{"compound": "GdOF", "space_group": "Cmcm", "method": "r2SCAN meta-GGA", "volume [Å³ per atom]": 16.3}
{"compound": "Rb2PH2", "space_group": "Imm2, #44", "method": "r2SCAN meta-GGA", "volume [Å³ per atom]": 27.7}
{"compound": "K2PdP2", "space_group": "Cmcm, #63", "method": "r²SCAN+rVV10", "volume [Å³ per atom]": 24.0, "experimental value": "volume 26.05 Å³/atom (diffraction)"}
{"compound": "BeAl2O4", "space_group": "Fd-3m, #227", "method": "GGA-PBE", "volume [Å³ per atom]": 8.4, "experimental value": "BeAl2O4 (Pnma): volume 8.14 Å³/atom (diffraction)"}
{"compound": "Pt2Bi", "space_group": "Fd-3m, #227", "method": "r2SCAN meta-GGA", "volume [Å³ per atom]": 19.2}
{"compound": "rocksalt-derived Mg2NbN3", "space_group": "C2/m, #12", "method": "GGA-PBE", "volume [Å³ per atom]": 10.6}
{"compound": "Na3NCl6", "space_group": "C2/m", "method": "r2SCAN meta-GGA", "volume [Å³ per atom]": 24.2}
{"compound": "TiPt2", "space_group": "I4/mmm, #139", "method": "r2SCAN meta-GGA", "volume [Å³ per atom]": 15.6}